Simulation summary

[PBE+D3(BJ)] ordered W₀.₅Mo₀.₅S₂ in P6̄m2: average volume per atom = 17.3 Å3/atom
[PET-OMat-S (machine-learned potential)] CoIn₂TiN₄ in P6̄m2: average volume per atom = 13.4 Å3/atom
[PBEsol] wurtzite AlN in P63mc: average volume per atom = 10.5 Å3/atom; vs measured: volume = 10.43 Å³/atom (diffraction)
[PBEsol] CrMoO₆ in P4/mmm, at 7.5 GPa: average volume per atom = 12.2 Å3/atom
[MACE-MPA-0 (machine-learned potential)] TiTaSiGe in Pmmn, -1.2% biaxial strain in the (100) plane: average volume per atom = 15.7 Å3/atom
[MACE-MPA-0 (machine-learned potential)] CSiO4 in I-4: average volume per atom = 10.8 Å3/atom
[MACE-MPA-0 (machine-learned potential)] ordered Ba₀.₅Sr₀.₅RuO₃ in Amm2, +2% uniaxial strain along [100]: average volume per atom = 13.3 Å3/atom
[GFN1-xTB (tight binding)] ordered GaP₀.₅As₀.₅ in P4̄m2: average volume per atom = 23.2 Å3/atom
[PBEsol] cadmium metastannate in R32, +1.5% uniaxial strain along [1-100]: average volume per atom = 13.0 Å3/atom
[PET-OMAD-S (machine-learned potential)] TaW in Cmme, +1% biaxial strain in the (100) plane: average volume per atom = 16.8 Å3/atom
[PBEsol] W3Mo5N8 in C2/m: average volume per atom = 9.8 Å3/atom
[PBEsol] GeSi2N4 in Pm, -3% biaxial strain in the (100) plane: average volume per atom = 10.7 Å3/atom
[r2SCAN] CaY₆Ag in P6̄m2: average volume per atom = 31.2 Å3/atom
[SevenNet-0+D3(BJ) (machine-learned potential)] ordered Hf₀.₅Ti₀.₅S₂ in P2/m, at 2 GPa: average volume per atom = 18.8 Å3/atom
[GFN1-xTB (tight binding)] ordered Ge₀.₂₅Si₀.₇₅ in P4̄m2: average volume per atom = 22.6 Å3/atom
[r2SCAN] Y₂TiAlO₆ in P4/mmm: average volume per atom = 10.8 Å3/atom